Computed values

Task: estimate the r2SCAN+D3(BJ) result for NbRuRhCu (P4mm) (on the lattice of NbRuRhAl).
Answer: near-Fermi-level density of states (DOS, window half-width ≈ 0.2 eV) 0.552 states/eV per atom and ⟨vF⟩ 3.916 10⁵ m/s

Task: estimate the PET-OMAD-S (machine-learned potential) result for rock-salt potassium iodide.
Answer: average volume per atom 43.0 Å^3/atom
When KI (Fm-3m) is measured, the volume is 44.09 Å³/atom (diffraction).